Simulation summary

Cd2HgSeTe2 (P3m1) by r²SCAN => formation energy per atom -0.48 eV per atom
MgH4O2Cl2 (C2/m) by PBE => lattice constant a 8.000 angstrom, b 8.492 angstrom, length of lattice vector c 3.719 angstrom; vs lab value: a = 7.389, b = 8.55, c = 3.649 Å (powder, on the paper's own axes)
fct iron platinum, (110) facet, 7.6 Å thick film by PBE (remark: doubtful) => near-E_F spin polarization -51.68 %
ordered NiGe0.25Si0.75 (Pm), neutral vacant Si site (next to 6 Ni and 2 Si), vs. pure elements, 32 atoms/cell by r²SCAN+rVV10 (remark: doubtful: it includes the strain energy of another functional's geometry) => formation energy E_f 2.21 eV
rhombohedral perovskite lanthanum aluminate by SevenNet-0 (machine-learned potential) => G_VRH 59.96 GPa, Hill Young's modulus E_H 161.2 GPa, elastic stiffness c11 259.0 GPa, elastic stiffness c12 164.1 GPa, elastic stiffness c13 94.64 GPa, elastic stiffness c33 331.5 GPa; vs lab value: C11 337 GPa (Brillouin scattering and ultrasound), C12 151 GPa (Brillouin scattering and ultrasound), C13 93 GPa (Brillouin scattering and ultrasound), C33 411 GPa (Brillouin scattering and ultrasound)
CaPd2As2 (I4/mmm), (100) facet, 6.4 Å thick film by r²SCAN+rVV10 (remark: doubtful: it includes the strain energy of another functional's geometry) => E_surf 1.08 J/m^2
Ta3Ge4Si2 (C222) by SevenNet-l3i5 (machine-learned potential) => G_VRH 76.70 GPa, Hill Young's modulus E_H 197.7 GPa, Poisson's ratio from the Hill-averaged bulk and shear moduli 0.289, longitudinal sound speed in the polycrystalline material 5.003 km/s, polycrystalline transverse sound velocity 2.727 km/s, Debye temperature (elastic) 360.0 K
delafossite copper scandium oxide (R-3m), (10-10) facet, 3.7 Å thick film by PBE => calculated band-gap energy 0.00 eV; vs lab value: bulk CuScO2 (3-layer polytype, R-3m): optical gap 3.88 eV (powder, UV-vis absorption spectra)
YScAlN3 (P3m1), (11-20) facet, 8.0 Å thick film by PBEsol => VBM depth below vacuum 3.21 eV
vysotskite (PdS) (P42/m), neutral Pd vacancy (site 1 of 3), 32-atom cell, Pd-rich by WC (remark: doubtful: it includes the strain energy of another functional's geometry) => formation energy E_f 2.48 eV
TiTaO4 (P4/mmm) by r²SCAN => largest local magnetic moment (spin contribution) 0.824 Bohr magnetons
In2AlAs3 (I-4m2), (100) facet, 6.3 Å thick film by r²SCAN => EA 4.61 eV
ordered NiGe0.5Si0.5 (Pmm2), (110) facet, 11.4 Å thick film by PET-OMat-S (machine-learned potential) => E_surf 0.80 J/m^2
CoNi2 (C2/m), (100) surface, 18.0 Å film by MEAM (force field) => E_surf 1.70 J/m^2
C16 Zr2Rh by r²SCAN => average DOS within approximately ±0.4 eV of the Fermi level 1.180 states/eV per atom
Hf2Sn2S7Te (Cm), neutral vacant S site (site 3 of 5), 24 atoms/cell by HSE03 => calculated maximum gap around the Fermi energy 0.798 eV, calculated energy gap between occupied and unoccupied states 0.798 eV
InTeI (P21/c) by r²SCAN+D3(BJ) => average interlayer distance d 7.252 angstrom
CuPt-ordered InAs0.5Sb0.5, (11-20) facet, 4.5 Å thick film by r²SCAN => EA 3.67 eV
ScIn3C3 (P-6m2), (11-20) surface, 5.7 Å film by r²SCAN => VBM depth below vacuum 4.51 eV
ordered Cd0.5Zn0.5Se (R3m) by PBE+D3 => calculated maximum gap around the Fermi energy 0.590 eV, calculated energy gap between occupied and unoccupied states 0.590 eV; vs lab value: Cd0.5Zn0.5Se (alloy, F-43m): band gap 2.1 eV (experimental value quoted from Adachi's 2009 compilation)
hafnium diselenide (P21/c), (001) facet, 6.6 Å thick film by PBEsol => EA 4.75 eV
Ga4TaNb3O16 (I-42m) by PBEsol => formation energy per atom -2.36 eV per atom
ordered GaTe0.5Se0.5 (R3m), atomically thin sheet, layer number N = 1 by rVV10 => cleavage energy E_cl 0.33 J/m^2
TaMoS2Se2 (Pm), sheet, 2 layers by PBEsol => average DOS within approximately ±0.2 eV of the Fermi level 0.584 states/eV per atom